First-principles data

Calculations on rhombohedral CdHg2S2Se [R3m, #160] with Stillinger-Weber (force field) (remark: without LO-TO splitting) yield a highest optical phonon frequency at Γ of 347 cm^-1.

With HSE, we obtain for cubic Ca2PdRh [Fm-3m, #225] (remark: without LO-TO splitting) a highest optical phonon frequency at Γ of 219 cm^-1.

With SevenNet-l3i5 (machine-learned potential), we obtain for orthorhombic Sn7C [Pmm2, #25] (+1.5% uniaxial strain along [001], other dimensions held) (remark: without LO-TO splitting) a highest optical phonon frequency at Γ of 398 cm^-1.

Calculations on monoclinic CsKCd2SPo2 [Cm, #8] (+1.2% biaxial strain in the (001) plane) with HSE (remark: without LO-TO splitting) yield a highest optical phonon frequency at Γ of 301 cm^-1.

With GGA-PBEsol, we obtain for tetragonal Hf2CuIn [P4/mmm, #123] (remark: without LO-TO splitting) a highest optical phonon frequency at Γ of 167 cm^-1.

Calculations on monoclinic ordered K1.5Na0.5N2Br [Cm, #8] with GGA-PBEsol (remark: without LO-TO splitting) yield a highest optical phonon frequency at Γ of 1892 cm^-1.

Calculations on cubic HfPdAgAl [F-43m, #216] with HISS+SOC (remark: without LO-TO splitting) yield a highest optical phonon frequency at Γ of 228 cm^-1.

Calculations on CaMg2PAs [P3m1] with GGA-PBEsol (remark: without LO-TO splitting) yield a highest optical phonon frequency at Γ of 309 cm^-1.

Calculations on TiNiGe [Pnma] (+1% uniaxial strain along [010]) with r²SCAN (remark: without LO-TO splitting) yield a highest optical phonon frequency at Γ of 309 cm^-1.

With GGA-PBEsol, we obtain for tetragonal MgNb2Ni3 [P4/mmm, #123] (remark: without LO-TO splitting) a highest optical phonon frequency at Γ of 290 cm^-1.

With GGA-PBEsol, we obtain for trigonal ScCo2ZnGe2 [P-3m1, #164] (remark: without LO-TO splitting) a highest optical phonon frequency at Γ of 280 cm^-1.

Calculations on monoclinic MgCdHgSe3 [Cm, #8] with PET-OMAD-S (machine-learned potential) (remark: without LO-TO splitting) yield a highest optical phonon frequency at Γ of 273 cm^-1.

Calculations on trigonal ordered Sn0.5Ge0.5 [P-3m1, #164] with MACE-MPA-0 (machine-learned potential) (remark: without LO-TO splitting) yield a highest optical phonon frequency at Γ of 218 cm^-1.

Calculations on rhombohedral Ca2Ag3Au [R-3m, #166] with r²SCAN (remark: without LO-TO splitting) yield a highest optical phonon frequency at Γ of 193 cm^-1.

Calculations on tetragonal EuIr2Ge2 [I4/mmm, #139] with MACE-MPA-0 (machine-learned potential) (remark: without LO-TO splitting) yield a highest optical phonon frequency at Γ of 237 cm^-1.

With GGA-PBEsol, we obtain for tetragonal ordered Mg0.2Hg0.8S0.2Te0.8 [I-4m2, #119] (at 6 GPa) (remark: without LO-TO splitting) a highest optical phonon frequency at Γ of 302 cm^-1.

With PET-OMAD-S (machine-learned potential), we obtain for tetragonal LiBSiS4 [I-4, #82] (remark: without LO-TO splitting) a highest optical phonon frequency at Γ of 662 cm^-1.

With LDA, we obtain for trigonal KPtO6I [P312, #149] (remark: without LO-TO splitting) a highest optical phonon frequency at Γ of 658 cm^-1.

Calculations on Au6LiAg [Cmmm] (+0.75% uniaxial strain along [010]) with MACE-MPA-0 (machine-learned potential) (remark: without LO-TO splitting) yield a highest optical phonon frequency at Γ of 242 cm^-1.

Calculations on hexagonal Ti2CSi [P63/mmc, #194] (+1% biaxial strain in the (0001) plane) with r²SCAN (remark: without LO-TO splitting) yield a highest optical phonon frequency at Γ of 618 cm^-1.

Calculations on rhombohedral Li2NaInCl6 [R3, #146] (-0.8% biaxial strain in the (10-10) plane) with HSE (remark: without LO-TO splitting) yield a highest optical phonon frequency at Γ of 281 cm^-1.

Calculations on rock-salt TaC [Fm-3m, #225] (-0.5% biaxial strain in the (110) plane) with r²SCAN (remark: without LO-TO splitting) yield a highest optical phonon frequency at Γ of 557 cm^-1.

With GGA-PBEsol, we obtain for tetragonal CuAl2AsS2 [I-4m2, #119] (remark: without LO-TO splitting) a highest optical phonon frequency at Γ of 446 cm^-1.

With r²SCAN, we obtain for rhombohedral CsScSe2 [R-3m, #166] (remark: without LO-TO splitting) a highest optical phonon frequency at Γ of 271 cm^-1.

Calculations on ZrVMo [P3m1] with PET-OMAD-S (machine-learned potential) (remark: without LO-TO splitting) yield a highest optical phonon frequency at Γ of 215 cm^-1.

Calculations on cubic TaNiSi [F-43m, #216] (at 5 GPa) with r²SCAN (remark: without LO-TO splitting) yield a highest optical phonon frequency at Γ of 321 cm^-1.

Calculations on RuCoPbO6 [P312] (at 4 GPa) with MACE-MPA-0 (machine-learned potential) (remark: without LO-TO splitting) yield a highest optical phonon frequency at Γ of 583 cm^-1.

With r2SCAN+D4, we obtain for monoclinic Ba2HgO2Br2 [C2/m, #12] (+2.4% uniaxial strain along [001], other dimensions held) (remark: without LO-TO splitting) a highest optical phonon frequency at Γ of 582 cm^-1.

Calculations on Ba2PdCu [Amm2] with r²SCAN (remark: without LO-TO splitting) yield a highest optical phonon frequency at Γ of 130 cm^-1.

With r²SCAN, we obtain for tetragonal Ag2CuSbTe4 [I-42m, #121] (+2% uniaxial strain along [100]) (remark: without LO-TO splitting) a highest optical phonon frequency at Γ of 168 cm^-1.

Calculations on rhombohedral Lu2RhNi3 [R-3m, #166] with vdW-DF-cx (remark: without LO-TO splitting) yield a highest optical phonon frequency at Γ of 322 cm^-1.

With r²SCAN, we obtain for LaTaO4 [I41/a] (remark: without LO-TO splitting) a highest optical phonon frequency at Γ of 827 cm^-1. In experiments on LaTaO4 (P21/c), the highest zone-centre phonon is 832 cm⁻¹ (polycrystal, 97.5% dense, infrared reflectivity fit).